Computed values

At the DFT (r2SCAN) level, Nb substituting for Hf in half-Heusler HfIrSb [F-43m] (1 in 16) shows a cell length a of 6.297 angstrom, a doped-site bond distance d_avg, averaged over the 4 nearest neighbours of 2.690 angstrom and a change in cell volume per atom of -0.137 %. According to PBEsol+DMFT, rhombohedral AlCrF₆ [R3̄, #148] has a long-time d-shell moment in the paramagnet (maximum over sites) of 2.945 μ_B and an instantaneous d-shell moment (maximum over sites) of 3.025 μ_B. At the DFT (r2SCAN) level, tetragonal ordered Rb₀.₅K₀.₅LiSe [P4mm, #99] shows a cell length a of 4.553 angstrom and a unit-cell parameter c of 7.404 angstrom. At the r²SCAN-L level, Mo_Sc in rocksalt scandium monoselenide (1 in every 16 substituted) shows an electronic density of states near the Fermi level (within about 0.4 eV) of 0.645 states/eV per atom. At the HISS+SOC level, monoclinic AsB₃PSb(010) [Cm, #8] (thickness t = 6.8 Å) shows a calculated minimum direct band gap of 1.826 eV. According to DFT-LDA, hexagonal BeNaP(112̄0) [P6̄m2, #187] (thickness t = 20.1 Å) (remark: doubtful: it includes the strain energy of another functional's geometry) has an E_surf of 1.08 J m-2. At the DFT (PBEsol) level, Se_Te (site 3 of 3) in triclinic Ge₅S₃SnTe₃ [P1, #1] (1 in every 12 substituted) shows a cell length a of 4.088 angstrom, a cell parameter along the b axis of 6.846 angstrom, a unit-cell parameter c of 10.92 angstrom, a doped-site bond distance d_avg, averaged over the 6 nearest neighbours of 2.827 angstrom and a change in cell volume per atom of -0.749 %. At the DFT (r2SCAN) level, the (100) surface of MgSeO3 [Pnma] (5.9 Å film) shows a ⟨dNN⟩ of 1.785 angstrom, an extent of the slab's atomic coordinates along the surface normal of 4.889 angstrom and a minimum distance between any two atoms of 1.710 angstrom. According to hybrid DFT (HSE06), Na3InP2O8 [C2/m] has a cell length a of 8.669 angstrom, a cell parameter along the b axis of 5.482 angstrom and a unit-cell parameter c of 7.054 angstrom. At the hybrid DFT (HSE06) level, hexagonal AlHfNiPd(112̄0) [P6̄m2, #187] (thickness t = 8.3 Å) (remark: doubtful: it includes the strain energy of another functional's geometry) shows an E_surf of 2.00 J m-2. At the v2-sregTM level, tetragonal Bi₂Hf₂PdRu(010) [I4̄2d, #122] (thickness t = 4.5 Å) shows a calculated Eg of 0.20 eV. According to DFT (r2SCAN), a neutral Cd-on-Th antisite in ThCdNAs [R-3m] (32-atom cell, from the pure elements) has a formation enthalpy of 7.50 eV. According to PBEsol+DMFT, quaternary Heusler CoMnRhSn(110) (thickness t = 6.4 Å) has a long-time d-shell moment in the paramagnet (maximum over sites) of 3.924 μ_B and an instantaneous d-shell moment (maximum over sites) of 4.016 μ_B. According to DFT (r2SCAN), orthorhombic AlGaNiO₄ [Imma, #74] (remark: not the ground state) has a cell length a of 5.696 angstrom, a cell parameter along the b axis of 5.791 angstrom and a unit-cell parameter c of 8.173 angstrom. At the SG4 level, a (001) film of MgSe₃Y₂ (film thickness ~9 Å, plane indexed on the ordered lattice, Lu replacing the outermost Y atoms) shows an electronic density of states near the Fermi level (within about 0.2 eV) of 0.568 states/eV per atom. According to vdW-DF-cx+SOC, the (100) surface of CaCo2Sn2 [I4/mmm] (8.3 Å film) (remark: doubtful: it includes the strain energy of another functional's geometry) has an E_surf of 1.23 J m-2. According to PET-OMat-S (machine-learned potential), cubic double perovskite Cl₆Cs₂InK(110) (thickness t = 7.7 Å) has an E_surf of 0.14 J m-2. According to DFT (r2SCAN), Lu substituting for Ba in rhombohedral BaBiO3 [R-3] (1 in 6) has an energy of substitution of -1.23 eV. At the DFT (r2SCAN) level, the (101) surface of AuGaSe2 [I-42m] (10.3 Å film) shows an E_vac − E_CBM of 4.11 eV. According to DFT (PBEsol), orthorhombic ordered Cs₀.₅Rb₀.₅SrCl₃ [Cmmm, #65] has a mean clamped-ion dielectric constant of 2.643 and a direction-averaged n(0) of 1.626. According to hybrid DFT (HSE06), As substituting for O (site 3 of 5) in monoclinic Gd2O3 [C2/m] (1 in 18) has a calculated widest band gap in the vicinity of the Fermi level of 2.310 eV, a calculated E_LUMO − E_HOMO of 1.028 eV, a net spin magnetic moment per cell of 83 μ_B and a highest spin magnetic moment among all atomic sites of 6.852 μ_B. Experimentally, Gd2O3 (C2/m) has an optical gap of 5.1 eV (roughly, at an unstated temperature, by electron energy-loss spectroscopy, on a thinned polycrystal). According to DFT (PBEsol), neutral Biᵢ in hexagonal Bi₃Ca₅O₁₂ [P6̄2m, #189] (periodic cell with 40 atoms) has an electronic density of states near the Fermi level (within about 0.4 eV) of 0.154 states/eV per atom. At the DFT (r2SCAN) level, monoclinic ordered Cd₀.₆Zn₀.₄Te₀.₂Se₀.₈ [Cm, #8] shows a Debye temperature derived from elastic moduli of 206.1 K. At the rMS-RPBEl level, Ge_Sb in tetragonal Pd₂SbTi [P4/mmm, #123] (1 in every 8 substituted) (remark: doubtful: it includes the strain energy of another functional's geometry) shows an energy of substitution of 0.11 eV.